{"formula": "Al2PAs", "sg": "R3m", "case": "-1.6% biaxial strain in the (10-10) plane", "xc": "HSE06", "lattice constant a [Å]": 6.761, "lattice constant b [Å]": 3.956, "lattice constant c [Å]": 6.712, "density [g/cm³]": 3.136, "mean distance to the nearest neighbour [Å]": 2.370, "shortest distance from Al to its first shell of neighbours [Å]": 2.346}
{"formula": "Ga3AlN2P2", "sg": "Pm", "xc": "LDA", "remark": "doubtful: it includes the strain energy of another functional's geometry", "energy of formation [eV per atom]": -0.49}
{"formula": "Pb4SnSe3Te2", "sg": "I4mm", "xc": "GFN1-xTB (tight binding)", "lowest optical phonon at the zone centre (negative if imaginary) [cm⁻¹]": -56.83}
{"formula": "CuBC4N4", "sg": "P-43m", "xc": "HSE06", "lattice constant a [Å]": 5.441, "density [g/cm³]": 1.839, "mean distance to the nearest neighbour [Å]": 1.277, "experiment": "a = 5.431 Å (X-ray diffraction), density = 1.94 g/cm³ (experimental density, not X-ray)"}
{"formula": "Ba2Ru2O7", "sg": "Fd-3m", "xc": "r²SCAN", "remark": "doubtful", "energy of formation [eV per atom]": -1.72}
{"formula": "Fe3Au5CoNi", "sg": "Pm", "xc": "PBEsol+DMFT", "calculated band gap [eV]": 0.00}
{"formula": "HfZrSeO5", "sg": "Pm", "xc": "rev-vdW-DF2", "shear modulus (Hill average) [GPa]": 33.60, "Young's modulus (Hill average) [GPa]": 86.56, "Poisson's ratio (Hill average)": 0.288}
{"formula": "Hg2MgTe3", "sg": "I4/mmm", "xc": "HSE06", "lowest optical phonon at the zone centre (negative if imaginary) [cm⁻¹]": 24.09}
{"formula": "NbMo2CrN2", "sg": "P4mm", "case": "+3% biaxial strain in the (001) plane, other dimensions held", "xc": "PBEsol", "mean distance to the nearest neighbour [Å]": 2.078, "shortest distance from N to its first shell of neighbours [Å]": 1.996, "longest distance from N to its first shell of neighbours [Å]": 2.217}
{"formula": "Cd2Hg2ZnTe5", "sg": "I-4m2", "xc": "mTASK", "hole mass (harmonic mean over directions) [m_e]": 0.185}
{"formula": "NaIn2Br3", "sg": "Immm", "case": "Imm2-ordered", "xc": "r²SCAN", "volume [Å³ per atom]": 32.9}
{"formula": "Al2NbVO8", "sg": "Pmma", "case": "+2.4% isotropic strain within the (001) plane", "xc": "HSE06", "lattice constant a [Å]": 5.944, "lattice constant b [Å]": 5.930, "lattice constant c [Å]": 7.855, "density [g/cm³]": 3.908, "mean distance to the nearest neighbour [Å]": 1.749, "shortest distance from O to its first shell of neighbours [Å]": 1.707}
{"formula": "Mg6S3SeTe2", "sg": "Cm", "xc": "PBEsol", "mean electron mass [electron masses]": 0.23}
{"formula": "Au3Sn", "sg": "Pmmn", "xc": "PBEsol", "calculated band gap [eV]": 0.00}
{"formula": "Li2MnSnSe4", "sg": "I-4", "case": "+3% biaxial strain in the (110) plane", "xc": "PBEsol", "remark": "doubtful", "hole mass (harmonic mean over directions) [m_e]": 1.084}
{"formula": "Pb4Si3", "sg": "R3m", "xc": "PBEsol", "energy of formation [eV per atom]": 0.43}
{"formula": "MnBPb", "sg": "P21/m", "case": "spins up-down-up-down", "xc": "AM05", "density of states within about 0.4 eV of the Fermi level [states/eV per atom]": 0.643, "largest spin moment on one atom [μB]": 2.507, "energy relative to the parallel start [meV per Mn atom]": -64.11}
{"formula": "spinel zinc gallate", "sg": "Fd-3m", "case": "+1.5% isotropic strain within the (001) plane", "xc": "HSE06", "calculated band gap [eV]": 4.23}
{"formula": "ZnSc2GeO6", "sg": "P-3m1", "xc": "rev-vdW-DF2", "remark": "without LO-TO splitting", "top optical phonon [cm⁻¹]": 691}
{"formula": "double perovskite LiLa2RuO6", "case": "-2.4% isotropic strain within the (001) plane", "xc": "PBEsol+DMFT", "largest lasting moment of a d shell in the paramagnet [μB]": 2.307, "largest instantaneous moment of a d shell [μB]": 2.633}
{"formula": "Ta3Nb3W4Mo4", "sg": "Amm2", "case": "Amm2 order with 33% unlike pairs", "xc": "PET-OMat-S (machine-learned potential)", "volume [Å³ per atom]": 16.9}
{"formula": "CaCoS2O8", "sg": "C2/m", "case": "+1% uniaxial strain along [100]", "xc": "r²SCAN", "calculated band gap [eV]": 1.76}
{"formula": "Zn2Al2S2Se3", "sg": "P-3m1", "xc": "HSE06+D3(BJ)", "mean electron mass [electron masses]": 0.30}
{"formula": "RbScGaF7", "sg": "Amm2", "case": "uniaxial strain ∥ [001]: +1.2%", "xc": "MACE-MPA-0 (machine-learned potential)", "volume [Å³ per atom]": 14.2}